Simulation summary

Crystal, Symmetry, Case, Method, Result, experimental value
Fe4Pt, I4/m, -, r2SCAN, maximum on-site magnetic moment 2.96 μ_B; saturation magnetization 2.20 T; absolute spin polarisation at the Fermi level 54 %; energy by which FM order is favored over the best competing order 128 meV per magnetic atom, -
GaOsO4, I41md, -, r2SCAN, formation energy -1.50 eV/atom, -
Ra₃SrTi₄O₁₂, #107, -, r2SCAN+rVV10, formation energy -3.40 eV/atom, -
B2 YZn, Pm-3m, -, r2SCAN+rVV10, V/N 22.4 A^3/atom, volume = 22.56 Å³/atom (diffraction)
Li₂TaNbO₆, #146, N in an interstitial position (Nᵢ), the study of a defect in HSE06 (with r2SCAN's lattice and size correction), donor level below the CBM (HSE06) 2.66 eV; acceptor transition level of the defect above the valence band maximum (HSE06) 3.42 eV; HSE06 energy separation between the deepest defect level and the nearest band edge 2.49 eV, -
silver subfluoride (Ag₂F), -, (10-10) surface, r2SCAN+rVV10, γ_surf 0.99 J/m2, -
CrTi2O6, P-1, -, r2SCAN+U, V/N 10.7 A^3/atom, -
Hf₂TcCo, #225, -, r2SCAN, V/N 16.5 A^3/atom, -
SrWN₃, #15, -, HSE06, theoretical VBM–CBM gap 2.12 eV, -
Mn5Co3, Im-3m, (411) surface, r2SCAN, γ_surf 2.35 J/m2, -
PbCo₁₅(CO₃)₁₆, #148, -, r2SCAN+U, formation energy -1.51 eV/atom, -
NiIn₁₈Mo₂O₃₆, #1, -, r2SCANh, calculated density 6.97 g/cm³; energy above the convex hull of competing phases 84 meV per atom, -